DFT results

Task: estimate the DFT-PBEsol result for NiAs-type nickel bismuthide in P6_3/mmc, #194.
Answer: volume 19 Å³/atom

Q: What does PET-OMat-S (machine-learned potential) give for Li2CuSb (lithium copper antimonide) in F-43m, #216 (ε_[111] = -1%, uniaxial)?
A: The energy relative to the unstrained cell is 0.593 meV/atom and the uniaxial stress, positive in tension is -1.226 GPa.

Task: estimate the PBE+D3(BJ) result for 2H-silicon carbide.
Answer: volume 10 Å³/atom
Experimentally, SiC (P63mc) has a volume of 10.34 Å³/atom (diffraction).

Task: estimate the DFT-PBEsol result for cubic Laves phase CaPt2.
Answer: computed band gap 0.0 eV

Q: What does DFT-PBE give for BaAlGeH in P3m1, #156?
A: The electron effective mass is 0.26 m_e.

Task: estimate the PET-OMAD-S (machine-learned potential) result for HfPtSi in Pnma.
Answer: shear modulus (Hill average) 93.16 GPa, Young's modulus (Hill average) 239.7 GPa, Poisson's ratio (Hill average) 0.287, longitudinal speed of sound in a polycrystal 4.703 km/s, transverse speed of sound in a polycrystal 2.572 km/s and elastic Debye temperature 340.4 K

Task: estimate the PET-OMAD-S (machine-learned potential) result for diamond cubic Si in Fd-3m (at 4 GPa).
Answer: bulk modulus 104 GPa
In experiments on Si (diamond, Fd-3m) at ambient pressure, the bulk modulus is 99 GPa.

Q: What does DFT-PBEsol give for InAl2BN4 in P-42m, #111 (ε_[001] = +2%, uniaxial)?
A: The elastic constant C13 is 142.8 GPa, the elastic constant C33 is 317.8 GPa, the elastic constant C44 is 151.9 GPa, the energy relative to the unstrained cell is 2.621 meV/atom, the uniaxial stress, positive in tension is 4.330 GPa and the Poisson's ratio (Hill average) is 0.261.